Q: What does vdW-DF2 give for orthoferrite SmFeO3 (Pnma)?
A: The enthalpy of formation is -2.70 eV per atom.
In experiments on it, the formation enthalpy is -1367 kJ/mol (compiled experimental thermochemistry).

Task: estimate the BEEF-vdW result for pentaniobium trisilicide (No. 140).
Answer: enthalpy of formation -0.69 eV per atom
Experimentally, it has a formation enthalpy of -516.8 kJ/mol, or -0.6695 eV/atom (powder, 298 K, direct synthesis calorimetry).

Task: estimate the HSEsol result for orthorhombic silicon disulfide (No. 72).
Answer: enthalpy of formation -0.75 eV per atom
In experiments on it, the formation enthalpy is -250.6 kJ/mol (298 K).

Q: What does B3LYP give for Ni3Sn-type LaAl3 (P63/mmc)?
A: The enthalpy of formation is -0.58 eV per atom.
In experiments on it, the formation enthalpy is -176 kJ/mol (powder, direct calorimetry).

Task: estimate the revPBE result for α-ThSi2-type lanthanum disilicide.
Answer: enthalpy of formation -0.65 eV per atom
In the lab, it shows a formation enthalpy of -183 kJ/mol (298 K).

Task: estimate the RPBE result for YbCl2 (Pbca).
Answer: enthalpy of formation -2.18 eV per atom
When it is measured, the formation enthalpy is -191.1 kcal/mol (298 K).

Q: What does r2SCANh give for UO (Fm-3m)?
A: The enthalpy of formation is -2.69 eV per atom.

Task: estimate the r2SCANh result for isoferroplatinum (FePt<sub>3</sub>).
Answer: enthalpy of formation -0.38 eV per atom
Experiment gives it a formation enthalpy of -82.78 kJ/mol (high-temperature direct synthesis calorimetry).

Task: estimate the PBEsol result for cubic barium zirconate.
Answer: enthalpy of formation -3.39 eV per atom
As measured, BaZrO3 (Pm-3m) has a formation enthalpy of -1779 kJ/mol (cubic perovskite, powder, 298.15 K, bomb calorimetry).

Q: What does LDA give for scheelite-type barium molybdate (No. 88)?
A: The enthalpy of formation is -2.82 eV per atom.
Experimentally, it has a formation enthalpy of -1550 kJ/mol, or -2.67 eV/atom (scheelite, tetragonal, powder, 298.15 K, solution calorimetry).

Q: What does r2SCAN-L give for double perovskite Cs₂TlAgBr₆?
A: The enthalpy of formation is -1.17 eV per atom.

Q: What does OFR2 give for NbIr intermetallic (No. 123)?
A: The enthalpy of formation is -0.56 eV per atom.

Q: What does MS2 give for B1 silver bromide?
A: The enthalpy of formation is -0.23 eV per atom.
In experiments on it, the formation enthalpy is -0.52013 eV/atom (298 K).

Q: What does PBEsol give for chalcopyrite zinc silicon phosphide?
A: The enthalpy of formation is -0.32 eV per atom.
Measurements on it find a formation enthalpy of -123.9 kJ/mol.

Task: estimate the vdW-DF-cx result for As1 Cl1 Hg3 S4 (No. 186).
Answer: enthalpy of formation -0.27 eV per atom

Task: estimate the LAK result for NaBrO3 (P213).
Answer: enthalpy of formation -0.66 eV per atom
In experiments on it, the formation enthalpy is -334 kJ/mol (298 K).